DFT results

At the r2SCAN+D4 level, Bi3 I1 Sb2 Te4 (R3m) shows a density of 7.03 g/cm³.
At the r2SCAN+D4 level, C5H3NCl4 (P1) shows a formation energy of -0.07 eV per atom.
At the r2SCAN+U, with Eu²⁺ and U = 5 eV level, C2 Eu1 N2 O2 (Fdd2) shows a position of the lowest empty 4f level by r2SCAN+U of 13.1 eV and a position of the highest filled 4f level by r2SCAN+U of 2.2 eV.
At the r2SCAN+rVV10 level, layered α-LiAlO2 shows a formation energy of -3.01 eV per atom. Experiment gives LiAlO2 (P41212) a formation enthalpy of -1188 kJ/mol (298.15 K, isoperibol solution calorimetry).